First-principles data

r²SCAN run on tetragonal Ba₂LaCo₂TaO₈ (P4/mmm, no. 123) finished: lattice parameter a = 4.005 Å, unit-cell edge length c = 11.84 Å
r2SCAN+D3(BJ) run on trigonal Bi₂Sb₄Se₃Te₆ (P3m1, no. 156) finished: lattice parameter a = 4.237 Å, unit-cell edge length c = 30.36 Å
r²SCAN run on rhombohedral Ba₂AuO₂Br (R3̄m, no. 166), tellurium-on-bromine substitution (TeBr), 1 in 4 finished: lattice parameter a = 4.349 Å, unit-cell edge length c = 30.35 Å, average distance from the impurity site to the 18 nearest atoms = 3.941 Å, ΔV_atom/V_atom = 1.909 %
r²SCAN run on cubic IrCuAl₂ (Fm3̄m, no. 225) finished: lattice parameter a = 5.971 Å
r²SCAN run on Ag3Hg (Pm-3m), Al substituting for Hg, 1 in 8 finished: lattice parameter a = 4.172 Å, average distance from the impurity site to the 12 nearest atoms = 2.886 Å, ΔV_atom/V_atom = -0.940 %
r²SCAN run on chalcopyrite CdGeP₂ (I4̄2d, no. 122), magnesium-on-germanium substitution (MgGe), 1 in 8 finished: lattice parameter a = 5.728 Å, unit-cell edge length c = 11.09 Å, average distance from the impurity site to the 4 nearest atoms = 2.500 Å, ΔV_atom/V_atom = 1.293 %
r²SCAN run on monoclinic NaTlCdTe₂ (C2/m, no. 12), indium-on-cadmium substitution (InCd), 1 in 6 finished: lattice parameter a = 18.07 Å, cell parameter along the b axis = 4.907 Å, unit-cell edge length c = 8.821 Å, average distance from the impurity site to the 4 nearest atoms = 3.001 Å, ΔV_atom/V_atom = 0.490 %
HSE06+D3 run on monoclinic HfSe₃ (P2₁/m, no. 11) finished: lattice parameter a = 5.368 Å, cell parameter along the b axis = 3.710 Å, unit-cell edge length c = 9.599 Å, crystallographic density D_x = 7.277 g/cc, mean nearest-neighbour (NN) spacing = 2.520 Å, angle β between the conventional lattice vectors a and c = 97.31 degrees [expt.: a = 5.379 Å (295 K, powder X-ray diffraction, on the paper's own axes)]
r²SCAN run on monoclinic HfAu₆In (C2/m, no. 12) finished: lattice parameter a = 9.283 Å, cell parameter along the b axis = 4.186 Å, unit-cell edge length c = 8.310 Å
r²SCAN run on trigonal HfTa₃Mn₈ (P3m1, no. 156), cobalt-on-manganese substitution (CoMn) (site 4 of 4), 12.5% Co (remark: doubtful: the cells may be in different spin or electronic states, so their differences needn't come from the stated change) finished: lattice parameter a = 4.882 Å, unit-cell edge length c = 7.979 Å, average distance from the impurity site to the 6 nearest atoms = 2.438 Å, ΔV_atom/V_atom = -3.247 %
r²SCAN run on orthorhombic HgZn₅S₃Se₃ (Pmm2, no. 25) finished: lattice parameter a = 3.948 Å, cell parameter along the b axis = 3.964 Å, unit-cell edge length c = 16.95 Å
r²SCAN run on trigonal NaLi₂LaP₂ (P3̄m1, no. 164), cadmium-on-lithium substitution (CdLi), 1 in 18 finished: lattice parameter a = 4.322 Å, unit-cell edge length c = 7.162 Å, average distance from the impurity site to the 7 nearest atoms = 2.766 Å, ΔV_atom/V_atom = 0.574 %
HSE run on trigonal LiSrCuF₆ (P312, no. 149) finished: lattice parameter a = 5.149 Å, unit-cell edge length c = 5.203 Å
r²SCAN run on monoclinic CaY₂ZrP₄ (P2/m, no. 10) finished: lattice parameter a = 6.816 Å, cell parameter along the b axis = 3.953 Å, unit-cell edge length c = 6.896 Å
GGA-PBEsol run on tetragonal RhNiCu₄ (P4/mmm, no. 123) finished: lattice parameter a = 2.569 Å, unit-cell edge length c = 10.53 Å, crystallographic density D_x = 9.935 g/cc, mean nearest-neighbour (NN) spacing = 2.494 Å, average bond length from Rh to its 12 closest atoms = 2.598 Å
GGA-PBEsol run on triclinic In₆AlPSb₆ (P1, no. 1) finished: lattice parameter a = 6.386 Å, cell parameter along the b axis = 7.791 Å, unit-cell edge length c = 10.07 Å
r²SCAN run on hexagonal Mg₄Pd₂GaAl (P6̄m2, no. 187) finished: lattice parameter a = 4.387 Å, unit-cell edge length c = 8.628 Å
GGA-PBEsol run on tetragonal Hf₅Te₄ (I4/m, no. 87), iridium-on-hafnium substitution (IrHf) (13-fold site), 1 in 15 finished: lattice parameter a = 10.57 Å, unit-cell edge length c = 3.752 Å, average distance from the impurity site to the 13 nearest atoms = 3.204 Å, ΔV_atom/V_atom = -0.145 %
r2SCAN+D3(BJ) run on trigonal Hf₂Zr₂NbS₁₀ (P3m1, no. 156) finished: lattice parameter a = 3.599 Å, unit-cell edge length c = 29.29 Å
r²SCAN run on wurtz-stannite Cu₂ZnSiS₄, indium-on-silicon substitution (InSi), 1 in 4 finished: lattice parameter a = 7.375 Å, cell parameter along the b axis = 6.475 Å, unit-cell edge length c = 6.171 Å, average distance from the impurity site to the 4 nearest atoms = 2.442 Å, ΔV_atom/V_atom = 2.816 %
r2SCAN+rVV10 run on monoclinic Sn₃GeSe₄ (Pm, no. 6), tellurium-on-selenium substitution (TeSe) (site 1 of 4), 1 in 16 finished: lattice parameter a = 4.593 Å, cell parameter along the b axis = 4.055 Å, unit-cell edge length c = 11.43 Å, average distance from the impurity site to the 3 nearest atoms = 2.847 Å, ΔV_atom/V_atom = 1.186 %
r²SCAN run on monoclinic Pb₆S₅Te (P2/m, no. 10), selenium-on-tellurium substitution (SeTe), 1 in 4 finished: lattice parameter a = 7.418 Å, cell parameter along the b axis = 4.283 Å, unit-cell edge length c = 10.49 Å, average distance from the impurity site to the 6 nearest atoms = 3.065 Å, ΔV_atom/V_atom = -0.725 %
HSE run on orthorhombic Ca₂SnO₄ (Pbam, no. 55), vanadium-on-tin substitution, 1 in 4 finished: lattice parameter a = 5.714 Å, cell parameter along the b axis = 9.617 Å, unit-cell edge length c = 3.241 Å, average distance from the impurity site to the 6 nearest atoms = 1.992 Å, ΔV_atom/V_atom = -2.249 %
r²SCAN run on tetragonal Zr₃Ge₂ (P4/mbm, no. 127), hafnium-on-zirconium substitution (HfZr) (6-fold site), 16.7% Hf finished: lattice parameter a = 7.203 Å, unit-cell edge length c = 3.734 Å, average distance from the impurity site to the 6 nearest atoms = 2.826 Å, ΔV_atom/V_atom = -0.648 %